PtZrS₄, sheet by WC → electron affinity 5.23 eV
PbWSe4 (I41/a) by r²SCAN+rVV10 → lowest optical phonon frequency at Γ (imaginary shown as negative) 21.32 cm-1
GeSi4C5 (R3m), at 1.5 GPa by LDA → V/N 10.2 Å^3/atom
Pd₂CoHf₃Ge₃ (Amm2, orthorhombic) by PBE → D_calc 11.44 g/cm³, average nearest-neighbor distance 2.565 Å, lattice parameter a 3.863 Å, length of lattice vector b 11.78 Å, c lattice constant 6.539 Å, average distance from the Hf site to the atoms in its nearest-neighbour shell 2.896 Å
Sc₅N₄P (C2/m, monoclinic) by SCAN → computed band gap Eg 0.00 eV
breithauptite (NiSb) (P63/mmc) by PBE → D_calc 8.487 g/cm³, average nearest-neighbor distance 2.607 Å, lattice parameter a 3.975 Å, c lattice constant 5.161 Å, mean distance d_avg of the 6 nearest atoms from the Sb site 2.633 Å; vs expt.: density = 8.23 g/cm³ (hexagonal), a = 3.94, c = 5.14 Å (NiAs type)
Nb2WTaO8 (Pmmm) by PBEsol → computed band gap Eg 0.00 eV
NiCoB (Fmmm, orthorhombic), -3.6% biaxial strain in the (100) plane by PBEsol → d_max from Ni to its first coordination shell 2.684 Å, strain perpendicular to the (100) plane 3.554 %
wurtzite GaN by RPBE → V/N 12.4 Å^3/atom; vs expt.: volume = 11.52 Å³/atom (diffraction)
Ba2HfMnO6 (P4/mmm) by rSCAN (remark: not the ground state; doubtful) → D(E) averaged from about 0.2 eV below to about 0.2 eV above EF 0.148 states/eV per atom, near-EF spin polarization -5.95 %
Al₆GaN₇ (R3m, rhombohedral), -1.5% biaxial strain in the (0001) plane by r²SCAN+D3(BJ) → CBM effective mass 0.38 m₀
Mo₂SeTe₃ (P6̄m2, hexagonal), -1% biaxial strain in the (0001) plane by PBE0@PBE → computed band gap Eg 1.44 eV
LaNaCs₂Cl₆ (P4/mmm, tetragonal), P4/mmm order with 33% unlike pairs by PBEsol+D3(BJ) (remark: doubtful: it includes the strain energy of another functional's geometry) → E − E(Fm3̄m ordering) 60.68 meV/atom
CoBC (P6̄m2, hexagonal) by PBE → D_calc 5.819 g/cm³, average nearest-neighbor distance 1.851 Å, lattice parameter a 2.734 Å, c lattice constant 3.603 Å, mean distance d_avg of the 12 nearest atoms from the Co site 2.395 Å
Mn₂Cr (Fmmm, orthorhombic) by rSCAN (remark: doubtful) → D(E) averaged from about 0.2 eV below to about 0.2 eV above EF 1.098 states/eV per atom, Fermi velocity averaged over the Fermi surface 2.946 10⁵ m/s, near-EF spin polarization 53.76 %, largest single-site spin moment (m_max) 1.604 Bohr magnetons
Nb2Se3Te (P-3m1), P-3m1 order with 20% unlike pairs by SevenNet-0 (machine-learned potential) (remark: doubtful: it includes the strain energy of another functional's geometry) → ΔEf -0.74 eV/atom
TaSe2, sheet, +1.5% uniaxial strain along a shortest lattice vector by LDA → D(E) averaged from about 0.2 eV below to about 0.2 eV above EF 0.787 states/eV per atom, strain energy per atom 2.008 meV/atom, in-plane uniaxial stress (+ tensile, − compressive) 1.317 N/m
ZnIrTh (P6̄2m, hexagonal) by MACE-MPA-0 (machine-learned potential) → lowest optical phonon frequency at Γ (imaginary shown as negative) 66.45 cm-1
AlPtMo₆ (Pm3̄, cubic), +3% uniaxial strain along [110] by EAM (force field) → strain energy per atom 11.43 meV/atom, axial stress under uniaxial loading (tensile positive) 7.648 GPa
Zr₃N₂O₃ (Cmc2₁, orthorhombic), -1.5% biaxial strain in the (001) plane by r²SCAN → V/N 14.1 Å^3/atom
GaInN₂ (Cm, monoclinic) by HSE06@PBE → computed minimum direct energy gap 1.293 eV; vs expt.: In0.5Ga0.5N (alloy, wurtzite, P63mc): band gap = 1.75 eV (film, 295 K, optical absorption)
InB₂N₂P (Cm, monoclinic) by PBE → V/N 15.8 Å^3/atom
Ge₈SSe₄Te₃ (Pm, monoclinic) by rev-vdW-DF2 → hole conductivity effective mass (directional harmonic mean) 0.318 m₀
ZnInGaO4 (R3m) by PBE → D_calc 6.140 g/cm³, average nearest-neighbor distance 2.009 Å, lattice parameter a 3.356 Å, c lattice constant 26.11 Å, mean distance d_avg of the 5 nearest atoms from the Zn site 2.122 Å; vs expt.: ZnInGaO4 (amorphous): density = 5.9 g/cm³ (film, X-ray reflectivity)
Al₂GaBN₄ (P1, triclinic) by PBEsol (remark: doubtful: it includes the strain energy of another functional's geometry) → E − E(Pm ordering) -18.16 meV/atom
ZnNi₂Fe (Pmmm, orthorhombic) by optB88-vdW → V/N 11.5 Å^3/atom
3C-GeC, +1% biaxial strain in the (001) plane by LDA → V/N 12.0 Å^3/atom
ZrHfN₂ (P4/mmm, tetragonal), +3% biaxial strain in the (001) plane by PBEsol → lowest optical phonon frequency at Γ (imaginary shown as negative) 164.5 cm-1
cubic CsSnBr3 (Pm-3m) by r²SCAN → CBM effective mass 0.12 m₀
CaH₂O₂ (P3̄m1, trigonal), +0.75% biaxial strain in the (0001) plane by GW (G₀W₀@LDA) → computed band gap Eg 6.90 eV
stannite Cu2MnSnS4 (I-42m) by PBEsol → lattice parameter a 5.428 Å, c lattice constant 10.70 Å, D_calc 4.520 g/cm³, average nearest-neighbor distance 2.311 Å; vs expt.: a = 5.548 Å (tetragonal), density = 4.32 g/cm³ (tetragonal, X-ray density)
ScInO₃ (P6₃/mmc, hexagonal), -0.75% biaxial strain in the (0001) plane by PBEsol (remark: doubtful) → hole conductivity effective mass (directional harmonic mean) 0.730 m₀